Formula & Symmetry & Case & Method & Volume [Å³/atom] & measured \\
\hline
ordered Cs0.5K0.5Br & R-3m & at 2 GPa & PBEsol & 36.4 & - \\
C54 NbSi2 & Fddd & - & PBE & 14.8 & NbSi2 (P6222): volume 14.60 Å³/atom (diffraction) \\
ordered PbHf0.5Ti0.5O3 & R3m & - & PET-OMat-S (machine-learned potential) & 13.6 & - \\
ordered MoS0.75Te1.25 & Cm & -1.2% uniaxial strain along [010] & r2SCAN+rVV10 & 22.9 & - \\
BiPb2TaO6 (bismuth lead tantalum oxide) & Fm-3m & - & PET-OMat-S (machine-learned potential) & 15.8 & - \\
intermetallic Ru4IrNi3 & Fmm2 & -1% biaxial strain in the (010) plane & PET-OMat-S (machine-learned potential) & 12.7 & - \\
spinel MgLu2S4 & - & +2.4% biaxial strain in the (001) plane & PBEsol & 23.2 & unstrained MgLu2S4 (Fd-3m): volume 23.44 Å³/atom (diffraction) \\
ordered Si0.5Ge0.5 & Cm & - & GFN1-xTB (tight binding) & 23.1 & - \\
trirutile ZnTa2O6 & - & -0.8% uniaxial strain along [110] & PET-OMat-S (machine-learned potential) & 11.8 & unstrained ZnTa2O6 (Pbcn): volume 11.32 Å³/atom (diffraction) \\
zinc-blende SiC & - & -3% biaxial strain in the (110) plane & Vashishta (force field) & 10.0 & unstrained SiC (F-43m): volume 10.35 Å³/atom (diffraction) \\
PbTaAsO6 & P312 & - & r2SCAN & 13.6 & - \\
ordered Hf0.5Ti0.5RuO4 & P2/m & +1.2% uniaxial strain along [100] & r2SCAN & 11.1 & - \\
AlBN2 & P-3m1 & at 3 GPa & PBE+D3(BJ) & 11.2 & - \\
LaSnAlTiO6 & F-43m & -3.6% uniaxial strain along [001] & PBEsol & 11.2 & - \\
intermetallic TiW & Pm-3m & +1% biaxial strain in the (001) plane & PW91 & 16.1 & - \\
Zn3SSe2 & Cmc2_1 & -4.5% biaxial strain in the (100) plane & PBEsol & 20.3 & - \\
Mg3SSeTe & P3m1 & - & SevenNet-0 (machine-learned potential) & 27.9 & - \\
Sc2AlN3 (scandium aluminum nitride) & C2/c & - & PBE & 10.6 & - \\
LiW2O4 (lithium tungsten oxide) & Fd-3m & - & PBEsol & 10.2 & - \\
GdNi8P5 (gadolinium nickel phosphide) & Pmmn & - & PBE+U & 12.5 & - \\
CsRbHfF6 (cesium rubidium hafnium fluoride) & P3m1 & +2% uniaxial strain along [11-20] & PBE & 20.1 & - \\
kesterite-type Cu2ZnGeTe4 & - & -1.6% biaxial strain in the (001) plane & LDA & 25.9 & - \\
GePbCSn & P3m1 & - & rev-vdW-DF2 & 23.1 & - \\
V2O5 (vanadium oxide) & I4/mmm & at 5 GPa & optB88-vdW & 15.0 & V2O5 (Pmmn) at ambient pressure: volume 12.91 Å³/atom (diffraction) \\